Simulation summary

Q: What does MACE-MPA-0 (machine-learned potential) give for the (001) CoPd surface (space group C2/m) (film thickness 13.1 Å)?
A: The E_surf is 1.70 J/m^2.

Task: estimate the DFT-PBEsol result for Hg substituting for In in InAl3AsSb3 (space group R3m) (1/4 substitution) (remark: doubtful: the moment doesn't fit the electron count, so bands are partly filled on this k-mesh).
Answer: total spin magnetic moment of the cell 0.614 μB and largest atomic spin magnetic moment 0.065 μB

Q: What does DFT-PBEsol give for NiAgIn (space group P3m1)?
A: The N(E) within ~0.2 eV of E_F is 0.487 states/eV per atom, the arithmetic mean of the Voigt and Reuss shear moduli is 24.80 GPa, the modulus of elasticity (Hill average) is 69.88 GPa, the elastic stiffness c11 is 197.1 GPa, the elastic stiffness c12 is 110.8 GPa and the elastic stiffness c13 is 87.15 GPa.

Q: What does DFT-PBEsol give for the (111) alpha′-Ag3In surface (film thickness 7.2 Å) (remark: doubtful)?
A: The N(E) within ~0.2 eV of E_F is 0.498 states/eV per atom.

Q: What does DFT-PBE give for F substituting for O (6-fold site) in hexagonal La2O3 (space group P-3m1) (under +1% of biaxial strain in the (0001) plane, 1 in 18) (remark: doubtful)?
A: The substitution energy E_sub is 0.60 eV.

Task: estimate the HSE06@PBE result for the (11-20) LiNbO2 surface (space group P63/mmc) (film thickness 7.3 Å).
Answer: VBM depth below vacuum 3.18 eV

Task: estimate the DFT-PBE result for Ge substituting for Bi in BiPO5 (space group Cc) (1 in 6).
Answer: total spin magnetic moment of the cell 1 μB and largest atomic spin magnetic moment 0.094 μB

Q: What does PBEsol+D3 give for Sn substituting for Ga in β-GaSe (space group P63/mmc) (1 in 16) (remark: doubtful)?
A: The theoretical largest E_g near the Fermi energy is 0.301 eV.
Experiment gives undoped GaSe (P63/mmc) a band gap of 2.0 eV.

Q: What does DFT-PBEsol give for the (100) VTaO4 surface (space group I-4m2) (film thickness 7.7 Å)?
A: The N(E) within ~0.2 eV of E_F is 0.470 states/eV per atom, the spin polarization near E_F is 96.79 % and the largest atomic spin magnetic moment is 1.791 μB.

Q: What does MACE-MPA-0 (machine-learned potential) give for the (001) CaBi2 surface (space group Cmcm) (film thickness 11.3 Å)?
A: The E_surf is 0.45 J/m^2.

Task: estimate the revPBE+D3 result for the (010) surface of La2S3 (space group Pnma) (6.1 Å film).
Answer: theoretical lowest direct bandgap 1.832 eV
Measurements on bulk La2S3 (γ, Th3P4-defect structure, I-43d) find an optical gap of 2.9 eV.

Q: What does optB88-vdW give for Cl substituting for S (next to 3 Mo) in WMoS2Se2 (space group P3m1) (-1.5% biaxial strain in the (0001) plane, 1/8 doping) (remark: doubtful)?
A: The total spin magnetic moment of the cell is 0.070 μB and the largest atomic spin magnetic moment is 0.021 μB.

Q: What does PBE0@PBE give for a neutral native Si interstitial in β-Si3N4 (space group P63/m) (periodic cell with 28 atoms)?
A: The theoretical occupied-unoccupied gap is 2.584 eV.

Task: estimate the PET-OMat-S (machine-learned potential) result for Ba substituting for La in LaPt5 (space group P6/mmm) (1/6 substitution).
Answer: substitution energy E_sub 1.79 eV

Task: estimate the DFT-r2SCAN result for a sheet of PdBr2 (space group R-3m) (1 layer).
Answer: work function 5.60 eV

Task: estimate the MACE-MPA-0 (machine-learned potential) result for MgZnSe2 (space group R-3m).
Answer: average volume per atom 20.0 Å³/atom

Task: estimate the DFT-PBE result for CaZn2AsBi (space group P3m1).
Answer: N(E) within ~0.4 eV of E_F 0.098 states/eV per atom

Q: What does DFT-PBE give for a neutral Si vacancy in low cristobalite (SiO2) (24-atom supercell, O-rich conditions) (remark: doubtful: it includes the strain energy of another functional's geometry)?
A: The defect formation energy is 7.12 eV.

Q: What does PW91 give for a film, in (010) orientation, of CoFe (~10 Å thick ({110} of the parent cubic lattice), outermost Fe replaced by Cu)?
A: The magnetic moment is 1.65 μ_B/atom.

Task: estimate the DFT-PBE result for A15 Ta3Sb.
Answer: Voigt-Reuss-Hill Poisson ratio ν_VRH 0.307, polycrystalline longitudinal elastic wave velocity v_l 4.493 km s⁻¹, polycrystalline transverse sound velocity 2.371 km s⁻¹ and Debye temperature Θ_D from the average sound velocity 297.8 K

Q: What does DFT-PBE give for AlVC2 (space group P3m1)?
A: The average volume per atom is 11.4 Å³/atom.

Task: estimate the SevenNet-0 (machine-learned potential) result for Pt3PdSi4 (space group P21/m).
Answer: average volume per atom 15.3 Å³/atom

Task: estimate the DFT-PBEsol result for CdTiH3F3 (space group Pmmm).
Answer: N(E) within ~0.4 eV of E_F 0.136 states/eV per atom, spin polarization near E_F 50.87 % and largest atomic spin magnetic moment 0.363 μB

Task: estimate the r²SCAN+rVV10 result for the (001) IrGe surface (space group Pnma) (film thickness 9.4 Å) (remark: doubtful: the average over energy may be far from the value at the Fermi level itself, and can even change the other way).
Answer: N(E) within ~0.2 eV of E_F 0.400 states/eV per atom

Q: What does DFT-PBEsol give for P substituting for O (site 2 of 3) in TiSi3O8 (space group Immm) (1/24 substitution)?
A: The total spin magnetic moment of the cell is 1 μB and the largest atomic spin magnetic moment is 0.319 μB.

Q: What does PET-OMat-S (machine-learned potential) give for the (100) TiTaN surface (space group Cmmm) (film thickness 10.5 Å)?
A: The E_surf is 2.24 J/m^2.

Q: What does optB88-vdW give for Ni3P2Cl2 (space group C2/m)?
A: The theoretical electronic band gap is 0.00 eV.

Task: estimate the DFT (LDA) result for an atomically thin sheet of orthorhombic GeS (space group Pnma) (1-layer).
Answer: VBM depth below vacuum 5.16 eV
In experiments on GeS (orthorhombic (GeS-type, Pnma)), the ionisation energy is 5.7 eV (photoemission).

Task: estimate the r²SCAN+SOC result for Nb substituting for Ta in TaWMo (space group I4mm) (1/9 substitution).
Answer: N(E) within ~0.4 eV of E_F 0.414 states/eV per atom

Q: What does DFT-PBE give for the (001) perovskite BaZrS3 surface (space group Pnma) (film thickness 3.5 Å)?
A: The E_surf is 0.78 J/m^2.

Q: What does DFT-PBE give for a neutral Cd vacancy (site 4 of 6) in Cd6ZnS7 (space group P1) (28-atom supercell, referenced to the pure elements) (remark: doubtful: it includes the strain energy of another functional's geometry)?
A: The defect formation energy is 3.67 eV.

Q: What does DFT-PBEsol give for the (010) SnGeTe2 surface (space group Cm) (film thickness 4.3 Å)?
A: The theoretical lowest direct bandgap is 0.628 eV.